DFT results

[DFT-r2SCAN] Ti6PdIn (space group Pm-3), neutral Pd-site vacancy, 32-atom cell, from the pure elements: E_f = 4.40 eV
[MACE-MPA-0 (machine-learned potential)] Mg4RhNi (space group P4/mmm), neutral Mg on the Rh site, 24-atom cell, from the pure elements: E_f = 1.58 eV
[DFT-HSE06] Cs3Ag2Cl3IBr (space group I-4m2) (remark: doubtful: the cell and its end members may not have kept one structure): energy of mixing ΔE_mix (reference states: Cs3Ag2Cl3Br2 and Cs3Ag2Cl3I2, both in space group I4/mmm) = -1.370 meV/atom
[HSEsol] Ti3W2Zn (110) surface (space group P4/mmm), 4.5 Å film: electronic density of states near the Fermi level (within about 0.2 eV) = 0.946 states/eV per atom
[DFT-r2SCAN] TaWMo3N5 (space group P3m1), neutral Ta on the W site, 40-atom cell, from the pure elements: E_f = -2.33 eV
[PET-OMAD-S (machine-learned potential)] IrPtSi (space group F-43m): average volume per atom = 14.7 Å^3/atom
[vdW-DF3-opt2] RbLi2SbBr6 (space group R-3), Cd-for-Sb substitution, 1 in 4: ΔE_sub = 0.46 eV
[DFT-r2SCAN] Nb2CrPt9 (space group P4/mmm), neutral Nb-site vacancy, 24-atom cell: average outward breathing displacement of the defect's nearest neighbours = -0.013 Å, maximum host-atom displacement = 0.152 Å
[PBEsol+D3] Na10CuAgAs4 (space group P2/m): calculated bandgap energy = 0.46 eV
[EV93] TlSbTeO6 (11-20) surface (space group P312), 10.6 Å film: ionisation energy = 6.74 eV
[MACE-MPA-0 (machine-learned potential)] Bi4Se3O4 (space group Amm2): E_f = -0.99 eV atom⁻¹
[PET-OMat-S (machine-learned potential)] MgBeCd2Te4 (space group Cm), neutral Te-site vacancy (site 1 of 4), 48-atom cell, from the pure elements: E_f = 2.89 eV
[DFT (LDA)] ZrCoGe (001) surface (space group Pnma), 14.3 Å film: electron work function = 3.70 eV
[DFT-PBEsol] delafossite ScAgO2 (11-20) surface, 6.4 Å film: ionisation energy = 4.84 eV
[HISS] pyroxene CaZnGe2O6 (001) surface, 7.9 Å film: conduction band minimum below the vacuum level = 2.82 eV
[MACE-MPA-0 (machine-learned potential)] CaGa2As2O7 (space group R32): E_f = -1.97 eV atom⁻¹
[DFT-PBEsol] FrGaP (space group Immm) (remark: without LO-TO splitting): highest Γ-point phonon frequency = 339 cm^-1
[DFT-HSE06] delafossite AgInO2 (space group R-3m), Hg-for-In substitution, 1 in 7: calculated largest eigenvalue gap in the neighborhood of the Fermi level = 1.208 eV, calculated gap between the highest occupied and lowest unoccupied levels = 0.000 eV, highest spin moment of any atom = 0.066 μ_B [measured: undoped AgInO2 (3-layer polytype, R-3m): band gap 2.1 eV (powder, diffuse reflectance)]
[BEEF-vdW] TiAl2 (10-10) surface (space group P63/mmc), 4.4 Å film: electronic density of states near the Fermi level (within about 0.2 eV) = 1.028 states/eV per atom
[BEEF-vdW] Co8Ge (space group I4/mmm), neutral H interstitial, 27-atom cell: electronic density of states near the Fermi level (within about 0.4 eV) = 1.063 states/eV per atom, spin polarization around the Fermi energy = -61.00 %, M_tot per cell = 34.94 μ_B, highest spin moment of any atom = 1.556 μ_B
[DFT-HSE06] B20 CoSi (space group P213), Hf substituting for Co, 25% Hf: calculated gap between the highest occupied and lowest unoccupied levels = 0.000 eV
[OFR2] spinel Mg2VO4 (remark: doubtful: it includes the strain energy of another functional's geometry): E_f = -2.65 eV atom⁻¹
[rVV10] ordered Sb2S0.5Te2.5 (space group C2/m), atomically thin sheet, 1 layer: cleavage energy Ecl = 0.43 J m-2
[optB88-vdW] Nb3W2Mo (space group P4mm): electronic density of states near the Fermi level (within about 0.2 eV) = 0.597 states/eV per atom
[DFT-PBEsol] Mn4AuSiC2 (space group P-6m2): electronic density of states near the Fermi level (within about 0.4 eV) = 0.656 states/eV per atom, spin polarization around the Fermi energy = -12.67 %, highest spin moment of any atom = 2.114 μ_B
[DD-PBE0] LiO (space group P42/mnm), K-for-Li substitution, 1 in 16: calculated largest eigenvalue gap in the neighborhood of the Fermi level = 7.776 eV, calculated gap between the highest occupied and lowest unoccupied levels = 7.776 eV [measured: undoped LiO (P63/mmc): optical gap 3.0 eV (powder, 295 K, UV/Vis diffuse reflectance)]
[DFT-PBEsol] LaRhGa4Ge2 (space group P4/mmm): E_f = -0.54 eV atom⁻¹
[HSE06+D3(BJ)] Sn4S3Se4Te (space group Pm), neutral S-site vacancy (site 3 of 3), 24-atom cell: calculated largest eigenvalue gap in the neighborhood of the Fermi level = 0.383 eV, calculated gap between the highest occupied and lowest unoccupied levels = 0.383 eV
[DFT-HSE06] Rb5NaO2Te (space group P4/mmm), Cl-for-Te substitution, 1 in 4: ΔE_sub = -0.48 eV
[DFT-PBEsol] Cu2InGaO4 (space group Imm2), S-for-O substitution (site 4 of 4), 1 in 16: ΔE_sub = 2.57 eV
[r2SCAN+rVV10] L12 AgCu3 (remark: doubtful): ⟨vF⟩ = 8.984 10⁵ m/s
[r2SCAN+D4] Na2AgSbCl6 (space group R3): calculated largest eigenvalue gap in the neighborhood of the Fermi level = 2.727 eV, calculated gap between the highest occupied and lowest unoccupied levels = 2.727 eV